DFT results

[PBE] NbN (Fm-3m): average DOS within approximately ±0.2 eV of the Fermi level = 0.493 states/eV per atom
[r2SCAN] La3 O9 Ru1 Ti2 (P4/mmm, No. 123): average DOS within approximately ±0.4 eV of the Fermi level = 0.303 states/eV per atom
[HSE06@PBE] S3 Se1 W2 (Pmm2, No. 25), ε = +2% along [001], all other strain components zero: calculated E_g = 1.27 eV
[HSE06@PBE] beta-Si3N4 (P63/m), -1.6% biaxial strain in the (0001) plane: calculated E_g = 5.49 eV [experimental value: unstrained Si3N4 (amorphous): band gap = 5.0 eV (298 K)]
[vdW-DF2] Cu1 In1 Se2 (P-4m2, No. 115), P = 0.5 GPa: lowest zone-center optical phonon frequency (negative if imaginary) = 46.91 cm^-1
[PBEsol] Ge3 Ni2 Pt4 (Amm2, No. 38): ΔH_f = -0.34 eV atom⁻¹
[PBE] Sb2Te3, sheet, -0.5% biaxial strain in its plane: calculated smallest valence-to-conduction band gap at the same k-point = 0.983 eV
[PBE] Bi1 O4 Sb1 (Cmmm, No. 65), +0.8% [010] uniaxial strain: a = 7.197 Å, unit-cell edge length b = 7.493 Å, lattice parameter c = 3.303 Å, ρ = 7.359 g/cm3, avg. NN distance r_NN = 2.074 Å, shortest Sb–neighbor distance in the first coordination shell = 1.975 Å
[PBE] As2 In7 N5 (R3m, No. 160): average DOS within approximately ±0.4 eV of the Fermi level = 0.123 states/eV per atom
[LDA] In1 S1 (P6_3/mmc, No. 194), P = 1.5 GPa: average DOS within approximately ±0.2 eV of the Fermi level = 0.457 states/eV per atom, mean magnitude of the group velocity on the Fermi surface = 5.767 10⁵ m/s, enthalpy difference with respect to the C2/m structure = 234.7 meV per atom
[TPSS] Au1 Ge1 Sc1 (P6_3mc, No. 186), P = 5 GPa: cell volume per atom = 17.8 Å3/atom [experimental value: Au1 Ge1 Sc1 (P63mc) at ambient pressure: volume = 18.34 Å³/atom (diffraction)]
[PBE] FePdAs (P-62m) (remark: not the ground state): ρ = 8.934 g/cm3, avg. NN distance r_NN = 2.529 Å, a = 7.260 Å, lattice parameter c = 2.897 Å, mean bond length between the Fe site and its 13 nearest neighbours = 2.798 Å
[CHGNet 0.3.0 (machine-learned potential)] Al1 Fe1 La2 O6 (R-3, No. 148), +1.5% (0001) biaxial strain (remark: not the ground state): cell volume per atom = 12.0 Å3/atom
[HSE06@PBE] Mo2 Se5 Te3 W2 (P3m1, No. 156), under +2.4% shear between [11-20] and [1-100]: calculated E_g = 0.72 eV
[PBE] Mn2RhC2 (Cmcm): a = 2.843 Å, unit-cell edge length b = 9.859 Å, lattice parameter c = 14.11 Å
[MACE-MPA-0+D3(BJ) (machine-learned potential)] Mo2 S1 Se2 Te1 (P3m1, No. 156), +1.6% (0001) biaxial strain: cell volume per atom = 21.0 Å3/atom